First-principles data

TiMo3Co3NiSi4 (space group Pm) was studied in r2SCAN (remark: the magnetic order is undecided), where its magnetic moment equals 0.03 μ_B/atom.
The (010) face of GaAsO3 (space group C2/c) was studied in r²SCAN+rVV10, where its surface energy γ equals 0.75 J m⁻².
LiAlSiTe2Se2 (space group C2) was studied in r²SCAN+rVV10, where its computed VBM–CBM gap equals 2.23 eV.
Li3Ba3Lu2ScO9 (space group C2221) was studied in r²SCAN+rVV10, where its magnetic moment equals 0.00 μ_B/atom.
Within r2SCAN, the (0001) surface of Al2Ti4N3 (space group P-3m1) is found to have a surface energy γ of 1.21 J m⁻².
KScTe2 (space group P63/mmc) was studied in r2SCAN, where its magnetic moment equals 0.00 μ_B/atom.
Within r²SCAN+rVV10, the (31-40) face of GaWO3(OH)3 (space group P63) is found to have a surface energy γ of 0.74 J m⁻².
Within r2SCAN, ScSnTe2 (space group R-3m) is found to have a ΔE_f of -0.69 eV/atom.
Ni2SiO4 (space group Fd-3m) was studied in r²SCAN+U+rVV10, where its ΔE_f equals -2.04 eV/atom. As measured, Ni2SiO4 (Fd-3m) has a formation enthalpy of -1390 kJ/mol, or -2.058 eV/atom (powder, 298.15 K).
The (110) surface of Sr20Ge11 (space group Amm2) was studied in r2SCAN (remark: on (110), C next to Sr, H to Ge), where its CH4 dissociated-state energy with the fragments next to each other (r2SCAN meta-GGA) equals -0.17 eV.
Within r²SCANh, TlBi23Al8O48 (space group P1) is found to have a computed energy gap including spin-orbit interaction of 3.16 eV, a density of 8.08 g/cc and a signed distance to the hull of all other phases (positive above) of 62 meV/atom.
Al4SiC4 (space group Pnnm) was studied in the study of doping limits (r²SCAN, against HSE06's band edges), where its p-type Fermi-level pinning energy above the valence-band maximum equals 1.12 eV, its n-type doping limit below the CBM equals 0.52 eV and its lesser of the p-type doping limit above E_V and the n-type doping limit below E_C equals 0.52 eV.
Within HSE06, PbHf24Si7O64 (space group P1) is found to have a computed VBM–CBM gap of 4.01 eV.
Within r2SCAN, Ag3Au2Zn2 (space group R-3m) is found to have a density of 12.17 g/cc, a signed distance to the hull of all other phases (positive above) of 91 meV/atom, a cohesive energy of 2.68 eV/atom and a DOS at E_F of 0.24 per eV per atom.
BaLa2ZnSe5 (space group I4/mcm) was studied in HSE06, where its computed VBM–CBM gap equals 1.65 eV.
Li2Cu2SiTe3Se (space group Cm) was studied in r2SCAN, where its magnetic moment equals 0.00 μ_B/atom.